{"formula": "hexagonal ZrC", "sg": "P6₃/mmc", "experiment": "ZrC (Fm-3m): volume = 12.98 Å³/atom (298 K, diffraction)", "xc": "MACE-MPA-0 (machine-learned potential)", "volume per atom [A^3/atom]": 13.0}
{"formula": "MgCdHgTe3", "sg": "Imm2", "xc": "PBEsol", "remark": "doubtful", "ε(0)": 14.5}
{"formula": "monoclinic TeSe (100)", "sg": "C2", "case": "thickness t = 11.0 Å", "xc": "PET-MAD-S 1.6+D3(BJ) (machine-learned potential)", "surface formation energy [J/m^2]": 0.52}
{"formula": "ilmenite-type ZnSnO₃", "case": "In substituting for Sn, 1 out of 8", "xc": "PBE", "net spin magnetization integrated over the cell [μB]": 0.999, "maximum local spin moment [μB]": 0.076}
{"formula": "monoclinic Bi₃SbTe₆", "sg": "Cm", "case": "nanosheet, thickness of 2 layers", "xc": "r2SCAN+D3(BJ)-ATM", "calculated minimum direct energy gap [eV]": 0.707}
{"formula": "trigonal In₃AsSb₂", "sg": "P3m1", "xc": "MACE-MPA-0 (machine-learned potential)", "volume per atom [A^3/atom]": 34.0}
{"formula": "monoclinic H₄MgCdO₄", "sg": "C2/m", "xc": "vdW-DF-C09", "volume per atom [A^3/atom]": 8.7}
{"formula": "rock-salt TiN", "xc": "PBEsol", "density of electronic states g(E) within roughly 0.2 eV on either side of the Fermi level [states/eV per atom]": 0.404, "average electron speed at the Fermi level [10⁵ m/s]": 7.307}
{"formula": "LaSi2NbO8", "sg": "I-4m2", "case": "(100) surface, 10.3 Å film", "xc": "HSE06@PBE", "calculated band gap [eV]": 4.40}
{"formula": "tetragonal LaPd₂Sb₂", "sg": "P4/nmm", "case": "neutral vacant Sb site (5-fold site), 30 atoms/cell", "xc": "r2SCAN", "density of electronic states g(E) within roughly 0.4 eV on either side of the Fermi level [states/eV per atom]": 0.469}
{"formula": "orthorhombic Ti₂MoSi₆ (001)", "sg": "C222", "case": "thickness t = 12.9 Å", "xc": "PBEsol", "calculated band gap [eV]": 0.00}
{"formula": "orthorhombic HfTi₃O₈", "sg": "Amm2", "case": "F substituting for O (site 5 of 6), 12.5% F-doped", "xc": "PBEsol", "length of lattice vector a [angstrom]": 3.687, "cell length b [angstrom]": 6.403, "unit-cell parameter c [angstrom]": 10.90, "average of the 2 shortest interatomic distances from the doping site [angstrom]": 1.967, "per-atom volume change ΔV/V0 [%]": -3.200}
{"formula": "hexagonal InGaSeTe", "sg": "P-6m2", "case": "Sn substituting for Ga, -0.5% biaxial strain in the (0001) plane (indexed on the ordered cell), 1 in 8", "xc": "PBEsol+D3", "remark": "doubtful: the moment doesn't fit the electron count, so bands are partly filled on this k-mesh", "net spin magnetization integrated over the cell [μB]": 0.589, "maximum local spin moment [μB]": 0.120}
{"formula": "β-TiCl₃", "xc": "rev-vdW-DF2", "remark": "doubtful", "density of electronic states g(E) within roughly 0.4 eV on either side of the Fermi level [states/eV per atom]": 0.491}
{"formula": "trigonal Cs₃SrPb₂Cl₉", "sg": "P-3m1", "xc": "AM05", "remark": "doubtful: it includes the strain energy of another functional's geometry", "energy relative to the composition-weighted average of CsPbCl₃ and CsSrCl₃ in their Pm-3m forms [meV/atom]": 5.033}
{"formula": "VOCl", "sg": "Pmmn", "case": "under +1.5% of biaxial strain in the (001) plane", "experiment": "unstrained VOCl (orthorhombic, Pmmn): ordered moment = 1.48 μB (for V, 4 K)", "xc": "vdW-DF-C09", "maximum local spin moment [μB]": 1.919}
{"formula": "trigonal GaAlAs₂", "sg": "P3m1", "case": "Ti substituting for Ga (site 3 of 3), 1 out of 9", "xc": "LDA", "maximum local spin moment [μB]": 0.775}
{"formula": "rhombohedral SrZrAs₂", "sg": "R-3m", "case": "neutral vacant Zr site, 28-atom supercell, referenced to the pure elements", "xc": "LDA", "remark": "doubtful: it includes the strain energy of another functional's geometry", "E_f [eV]": 6.05}
{"formula": "orthorhombic LaSe", "sg": "Immm", "experiment": "LaSe (Fm-3m): volume = 27.60 Å³/atom (diffraction)", "xc": "PET-OMAD-S (machine-learned potential)", "volume per atom [A^3/atom]": 27.3}
{"formula": "orthorhombic LuYNi₂In (010)", "sg": "Amm2", "case": "thickness t = 7.7 Å", "xc": "PBEsol", "work function φ [eV]": 3.66}
{"formula": "alpha-quartz SiO₂", "sg": "P3₁21", "experiment": "volume = 12.55 Å³/atom (diffraction)", "xc": "SevenNet-0 (machine-learned potential)", "volume per atom [A^3/atom]": 13.4}
{"formula": "InGa₂Al₃Te₆", "case": "nanosheet", "xc": "optB86b-vdW", "remark": "doubtful", "ionization potential (IP) [eV]": 5.29}
{"formula": "hexagonal MoP (11-20)", "sg": "P-6m2", "case": "thickness t = 4.9 Å", "xc": "rev-vdW-DF2", "remark": "doubtful", "density of electronic states g(E) within roughly 0.2 eV on either side of the Fermi level [states/eV per atom]": 0.420}
{"formula": "ferroelectric LiTaO3", "sg": "R3c", "case": "(11-20) surface, 7.7 Å film", "experiment": "bulk LiTaO3 (R3c): band gap = 4.8 eV (powder, UV-vis diffuse reflectance)", "xc": "PBE0@PBE", "calculated band gap [eV]": 5.67}
{"formula": "Ti2N2O", "sg": "Cmc21", "case": "(110) surface, 15.6 Å film", "xc": "MACE-MPA-0 (machine-learned potential)", "remark": "doubtful: the cells may differ in a second way, such as a distortion that only some of them made, so their differences needn't come from the stated change", "surface formation energy [J/m^2]": 0.24}
{"formula": "orthorhombic GaAl₄As₅ (100)", "sg": "Imm2", "case": "thickness t = 4.0 Å", "xc": "PBEsol", "ionization potential (IP) [eV]": 5.58}
{"formula": "orthorhombic Sr₂AuC (001)", "sg": "Cmcm", "case": "thickness t = 5.0 Å", "xc": "PBE", "work function φ [eV]": 2.37}
{"formula": "monoclinic YVS₆", "sg": "Pm", "case": "nanosheet, thickness of 2 layers", "xc": "LDA", "remark": "doubtful", "work function φ [eV]": 6.05}
{"formula": "orthorhombic WTiO₄ (100)", "sg": "Pmn2₁", "case": "thickness t = 5.7 Å", "xc": "r2SCAN", "average nearest-neighbor distance ⟨dNN⟩ [angstrom]": 1.849, "film thickness measured between the outermost atomic centers [angstrom]": 4.670, "minimum nearest-neighbour distance [angstrom]": 1.767}
{"formula": "Zr4Pd2O", "sg": "Fd-3m", "case": "N substituting for O, 1 in 4", "xc": "PBE", "density of electronic states g(E) within roughly 0.4 eV on either side of the Fermi level [states/eV per atom]": 0.952}
{"formula": "trigonal MgAl₂H₈", "sg": "P-3m1", "case": "nanosheet, thickness of 3 layers", "xc": "HSE06", "calculated band gap [eV]": 5.82}
{"formula": "TaP", "sg": "I41md", "xc": "PBE", "volume per atom [A^3/atom]": 15.9}